rock-salt strontium telluride, ε_biax = -1.5% in the (001) plane by DFT-PBEsol (remark: doubtful) -> mean electron mass 0.33 electron masses
bismuth oxytelluride (I4/mmm), in the Bi2O2Se lattice by PBE+D3(BJ) -> elastic constant C44 57.78 GPa, Poisson's ratio (Hill average) 0.297, longitudinal speed of sound in a polycrystal 4.223 km/s, transverse speed of sound in a polycrystal 2.270 km/s, elastic Debye temperature 283.8 K
Cs3TlCl6 (Fm-3m) by DFT-PBEsol -> energy of formation -1.5 eV per atom
SnSi2O6 (C222), on the lattice of GeSi2O6 by DFT-PBE -> theoretical smallest direct gap 3.528 eV
MoS3 (Pm-3m) by DFT-PBE -> density of states at the Fermi level 0.746 states/eV per atom, mean Fermi velocity 5.200 10⁵ m/s
wurtzite indium(III) nitride, [0001] axis strained uniaxially by +1.6% by DFT-PBEsol -> volume 16 Å³ per atom [measured: unstrained InN (P63mc): volume 15.39 Å³/atom (diffraction)]
Ba2ZrPbO6 (P4/mmm), ε_biax = +2.4% in the (001) plane by DFT-PBEsol -> lattice constant a 4.333 Å, lattice constant c 8.317 Å, density 7.114 g/cm³, mean distance to the nearest neighbour 2.288 Å, shortest distance from Pb to its first shell of neighbours 2.126 Å, longest distance from Pb to its first shell of neighbours 2.167 Å
Al2PN (P-4m2), at 2 GPa by DFT-PBE -> theoretical band gap 0.0 eV
hafnium trisulfide (P21/m) by PBE+D3(BJ) -> mean distance from the Hf site to its 8 nearest neighbours 2.606 Å
GaAl2AsSb2 (Imm2), at 1.5 GPa by DFT-PBEsol -> longest distance from As to its first shell of neighbours 2.493 Å, change in volume -2.422 %
ordered Hf0.5Zr0.5Se2 (I-4m2) by LAK -> theoretical band gap 0.6 eV
MgY2S4 (P-6m2) by DFT-PBE -> energy of formation -1.7 eV per atom
HfTa2MoC4 (R3m), [1-100] axis strained uniaxially by +3% by SCAN -> density of states within about 0.2 eV of the Fermi level 0.325 states/eV per atom
ordered Zn0.5Hg0.5Br2, 2D slab by DFT (LDA) -> theoretical smallest direct gap 1.972 eV
tetragonal sodium niobium oxide (P4/mbm) by HSE06@PBE -> theoretical smallest direct gap 3.806 eV [measured: NaNbO3 (Pbcm): smallest direct gap 4.45 eV (295 K, spectroscopic ellipsometry)]
TiAl3N4 (P-43m) by PET-MAD-S 1.6 (machine-learned potential) (remark: without LO-TO splitting) -> top optical phonon 744 cm⁻¹
TiNbC (P3m1), ε_biax = -1% in the (0001) plane by DFT-PBE -> volume 13 Å³ per atom
Zr2GaBiTe2 (P-4m2) by MACE-MPA-0 (machine-learned potential) -> bulk modulus 80 GPa
C15 CaAl2, at 0.5 GPa by LAK -> density of states within about 0.2 eV of the Fermi level 0.395 states/eV per atom
SnPbSi6 (R3m) by PET-OMAD-S (machine-learned potential) -> shear modulus (Hill average) 31.77 GPa, Young's modulus (Hill average) 82.48 GPa, elastic constant C11 114.3 GPa, elastic constant C12 49.20 GPa, elastic constant C13 40.80 GPa, elastic constant C33 122.4 GPa
cubic CaTiO3 (Pm-3m) by DFT-PBEsol -> shear modulus (Hill average) 110.8 GPa, Young's modulus (Hill average) 278.2 GPa, elastic constant C11 366.3 GPa, elastic constant C12 100.9 GPa, elastic constant C44 98.21 GPa [measured: CaTiO3 (perovskite, Pnma): shear modulus 104 GPa (isotropic aggregate value)]
BiRhO2S (P4mm) by DFT-PBE -> density 7.583 g/cm³, mean distance to the nearest neighbour 2.160 Å, lattice constant a 3.976 Å, lattice constant c 5.208 Å, mean distance from the Rh site to its 5 nearest neighbours 2.082 Å
TiTaNbN3 (C2/m) by PET-MAD-S 1.6 (machine-learned potential) -> volume 10 Å³ per atom
SnCd2Se3 (I4/mmm) by DFT (LDA) -> density of states within about 0.2 eV of the Fermi level 0.210 states/eV per atom
BeCr3Al9 (P63/mmc) by DFT-PBE -> largest spin moment on one atom 0.000 μB
bismuth(III) telluride, 2D slab by r²SCAN+D3(BJ) -> ionization potential 5.6 eV
stannic oxide (Fd-3m) by r²SCAN+D3(BJ) -> volume 28 Å³ per atom [measured: SnO2 (P42/mnm): volume 11.92 Å³/atom (diffraction)]
MnFe3 (R-3m), ε_biax = -1% in the (11-20) plane by DFT-PBEsol -> lattice constant c 2.376 Å, density 8.604 g/cm³, mean distance to the nearest neighbour 2.376 Å, shortest distance from Mn to its first shell of neighbours 2.376 Å, longest distance from Mn to its first shell of neighbours 2.427 Å, strain normal to the (11-20) plane 0.731 %
Hg3CdS2Te2 (P4/mmm) by DFT-PBE -> density 8.363 g/cm³, mean distance to the nearest neighbour 2.866 Å, lattice constant a 4.172 Å, lattice constant c 11.79 Å, mean distance from the Hg site to its 6 nearest neighbours 2.973 Å
In6WO12 (R-3) by DFT-PBEsol -> mean electron mass 0.24 electron masses
ilmenite-type LN by DFT-PBE (remark: doubtful: it includes the strain energy of another functional's geometry) -> energy of formation -2.6 eV per atom [measured: LiNbO3 (R3c): formation enthalpy -1338 kJ/mol]
PbSnAs2 (R3m) by PET-OMat-S+D3(BJ) (machine-learned potential) -> lowest optical phonon at the zone centre (negative if imaginary) 22.56 cm⁻¹